{"compound": "La5Sn3Br", "space_group": "#193", "system": "neutral V_Br, 36-site supercell, all Δμ = 0 relative to the elemental phases", "method": "PET-OMat-S (machine-learned potential)", "formation energy [eV]": 3.3}
{"compound": "Rb4IrO4", "space_group": "#12", "system": "neutral O_i, 36 atoms per supercell", "method": "HSE06", "theoretical gap between filled and empty levels [eV]": 1.566, "net spin moment of the cell [μB]": 12, "largest spin moment on one atom [μB]": 1.434}
{"compound": "La5Zn4Al", "space_group": "P4/mmm", "system": "(110) surface, 10.4 Å film", "method": "HSE12", "remark": "doubtful: it includes the strain energy of another functional's geometry", "surface energy [J/m2]": 0.8}
{"compound": "In4PAs2Sb", "space_group": "P-42m", "system": "neutral P vacancy, 32-atom cell, from the pure elements", "method": "HSE06", "remark": "doubtful: it includes the strain energy of another functional's geometry", "formation energy [eV]": 2.7}
{"compound": "strontium hafnate (SrHfO3)", "space_group": "#63", "system": "Gd_Sr (4-fold site), 1 out of 8", "method": "r²SCAN", "remark": "doubtful", "net spin moment of the cell [μB]": 6.749, "largest spin moment on one atom [μB]": 6.689}
{"compound": "Mg2HgZn5S8", "space_group": "P3m1", "system": "neutral Zn vacancy (site 3 of 5), 64-atom cell, from the pure elements", "method": "vdW-DF", "remark": "doubtful: it includes the strain energy of another functional's geometry", "formation energy [eV]": 4.1}
{"compound": "ScPtAgZn", "system": "(110)-oriented film, approximately 9 Å thick", "method": "HSE06", "work function [eV]": 4.1}
{"compound": "LaIrCoP2", "space_group": "#119", "method": "PBEsol", "density of states within about 0.4 eV of the Fermi level [states/eV per atom]": 0.645, "shear modulus (Hill average) [GPa]": 52.88, "Young's modulus (Hill average) [GPa]": 140.2, "elastic constant C11 [GPa]": 251.6, "elastic constant C12 [GPa]": 119.2, "elastic constant C13 [GPa]": 92.34}
{"compound": "YSc2N3", "space_group": "#63", "method": "PET-MAD-S 1.6 (machine-learned potential)", "formation energy [eV/atom]": -2.0}
{"compound": "Ru2AuAl3", "system": "(110)-oriented film, ~11 Å thick, indexed on the ordered crystal's axes", "method": "HSE06", "density of states within about 0.2 eV of the Fermi level [states/eV per atom]": 0.201}
{"compound": "Pt13Ag3", "space_group": "P-6m2", "system": "neutral Pt vacancy (next to 2 Ag and 10 Pt), 48-atom cell, Pt-rich", "method": "r²SCAN+rVV10+SOC", "remark": "doubtful: it includes the strain energy of another functional's geometry", "formation energy [eV]": 1.3}
{"compound": "TiSn3O8", "space_group": "#71", "method": "revTPSS", "hole mass (harmonic mean over directions) [m_e]": 1.492}
{"compound": "cubic cadmium selenide", "space_group": "#216", "method": "r²SCAN", "volume [Å³/atom]": 29, "observed": "CdSe (P63mc): volume = 28.05 Å³/atom (diffraction)"}
{"compound": "SnPbSi8Ge8C2", "space_group": "P1", "method": "HSE06", "energy of mixing from SnSi4Ge4C and PbSi4Ge4C in the Cm structure [meV/atom]": -0.447}
{"compound": "MgMoRh2", "space_group": "#123", "system": "neutral V_Rh, 32-site supercell, all Δμ = 0 relative to the elemental phases", "method": "r²SCAN", "formation energy [eV]": 2.5}
{"compound": "In3S4", "space_group": "#65", "method": "r²SCAN", "formation energy [eV/atom]": -0.7}